Within r2SCAN, ScAs₂S₄I (P4/mmm, tetragonal) is found to have a mass density of 3.417 g/cm^3, an average nearest-neighbor distance of 2.528 angstrom, an a of 4.554 angstrom, a cell parameter along the c axis of 10.54 angstrom and a mean As-site bond distance (CN = 4) of 2.439 angstrom.
CSiO4 (F-43m) was studied in PBE, where its mass density equals 2.123 g/cm^3, its average nearest-neighbor distance equals 1.413 angstrom, its a equals 6.880 angstrom and its mean C-site bond distance (CN = 4) equals 1.374 angstrom.
Within PBE, NiMoP (P-62m, hexagonal) is found to have a mass density of 8.318 g/cm^3, an average nearest-neighbor distance of 2.311 angstrom, an a of 5.852 angstrom, a cell parameter along the c axis of 3.749 angstrom and a mean Mo-site bond distance (CN = 11) of 2.676 angstrom. Experiment gives it a density of 8.26 g/cm³ (ordered Fe2P (C22) type, measured density) and a = 5.858, c = 3.668 Å (Fe2P type, 298 K, powder X-ray diffraction).
monoclinic ZrO₂ (P2₁/c, monoclinic) was studied in PBE, where its mass density equals 5.675 g/cm^3, its average nearest-neighbor distance equals 2.094 angstrom, its a equals 5.190 angstrom, its b equals 5.242 angstrom, its cell parameter along the c axis equals 5.378 angstrom and its β (conventional cell) equals 99.68 degrees. Measurements on ZrO2 (P21/c) find a density of 5.85 g/cm³ (baddeleyite) and a = 5.145, b = 5.208 Å (monoclinic (baddeleyite), on the paper's own axes).